triuranium octoxide (U3O8) (P-62m) | DFT-r2SCAN | maximum on-site magnetic moment: 0.61 μB | magnetization: 0.00 T | magnitude of the spin polarization at the Fermi level: 0.0 % | energetic preference for ferromagnetism over the lowest-lying alternative ordering: -4 meV per magnetic atom
MgTiOsSn (F-43m) | DFT-r2SCAN | volume: 16.5 Å^3/atom
AgMn(SeO3)2 (P-1) | DFT-r2SCAN | ΔEf: -0.97 eV per atom
Ca3MnO4 (C2/m) | r2SCAN+U | volume: 13.0 Å^3/atom
Ta2BC (Cmcm) | DFT-r2SCAN | mass per unit volume: 14.11 g/cm³ | formation energy with respect to competing phases: 46 meV atom⁻¹ | E_coh per atom: 8.17 eV per atom | electronic density of states at the Fermi level N(EF): 0.33 per eV per atom
TiNiH3 (Cmcm) | DFT-r2SCAN | volume: 6.8 Å^3/atom
Gd2O (Pn-3m) | DFT-r2SCAN | net spin moment: 0.00 μ_B/atom
Cs2Rb2Al3F13 (P4/mmm) | DFT-r2SCAN | mass per unit volume: 4.14 g/cm³ | formation energy with respect to competing phases: 40 meV atom⁻¹ | E_coh per atom: 4.81 eV per atom
PrNiTeO6 (Pna21) | DFT-r2SCAN (remark: 4f moments left out; the magnetic order is undecided) | maximum on-site magnetic moment: 0.93 μB | magnetization: 0.11 T | energetic preference for ferromagnetism over the lowest-lying alternative ordering: 0.0 meV per magnetic atom
CuZr6N3 (R-3m), spin-paired calculation | rev-vdW-DF2 | mass per unit volume: 6.84 g/cm³ | electronic density of states at the Fermi level N(EF): 0.81 per eV per atom
LaPtAu (Imma) | r2SCAN+rVV10 | volume: 20.8 Å^3/atom
RbBrO3 (R3m) | G₀W₀@r2SCAN, before the exciton | calculated G₀W₀ quasiparticle gap (excitonic effects neglected): 6.77 eV
Mg3SnTaN5 (C2/m) | DFT-HSE06 | calculated band-gap energy: 2.50 eV
TiNiBC (P4/nmm) | DFT-r2SCAN | mass per unit volume: 5.59 g/cm³ | formation energy with respect to competing phases: 157 meV atom⁻¹ | E_coh per atom: 6.32 eV per atom | electronic density of states at the Fermi level N(EF): 0.49 per eV per atom
Cs3Bi3O8 (P-3m1) | r2SCAN+D3 | ΔEf: -1.24 eV per atom
Zr4RhSi4 (C2/m) | DFT-r2SCAN | mass per unit volume: 6.25 g/cm³ | formation energy with respect to competing phases: -3 meV atom⁻¹ | E_coh per atom: 6.25 eV per atom | electronic density of states at the Fermi level N(EF): 0.31 per eV per atom
PtI3 (C2/c) | r2SCAN+rVV10 | volume: 33.2 Å^3/atom
Cs9Mn2O2F9 (I4/mmm) | r2SCAN+U | volume: 23.9 Å^3/atom
2H-MoTe2 (P63/mmc) | r2SCAN+D4, harmonic | min. optical phonon freq. at Γ (DFT-r2SCAN, neg. if imag.): -12 cm⁻¹ | highest optical phonon frequency at the Gamma point calculated with r2SCAN without LO/TO splitting: 293 cm⁻¹ | lowest wavenumber of the cell-doubling phonons calculated with r2SCAN (negative if imaginary): -9 cm⁻¹ | largest imaginary phonon frequency (r2SCAN, given as negative, 0 if none): -12 cm⁻¹ | maximum phonon energy ħω_max (r²SCAN): 293 cm⁻¹ [experimental value: highest zone-centre phonon = 290 cm⁻¹ (micro-Raman)]
Co2O(SO4) (C2/m) | DFT-r2SCAN | maximum on-site magnetic moment: 2.56 μB | magnetization: 0.39 T | energetic preference for ferromagnetism over the lowest-lying alternative ordering: -18 meV per magnetic atom
CsBaBr3 (Pnma) | r2SCAN+rVV10 | mass per unit volume: 4.32 g/cm³ | formation energy with respect to competing phases: 30 meV atom⁻¹ | E_coh per atom: 3.82 eV per atom [experimental value: CsBaBr3 (phase not stated): density = 3.8 g/cm³ (single crystal, Eu-doped)]
beta-boron oxide (Cmc21) | DFT-PBE | mass per unit volume: 3.01 g/cm³ | E_coh per atom: 6.71 eV per atom [experimental value: density = 3.11 g/cm³ (B2O3-II); B2O3 (phase not stated): cohesive energy = 6.467 eV per atom (heats of formation)]
NbCuGa (Amm2) | DFT-r2SCAN | volume: 14.4 Å^3/atom
KMgBr3 (Pnma) | DFT-r2SCAN | ΔEf: -1.84 eV per atom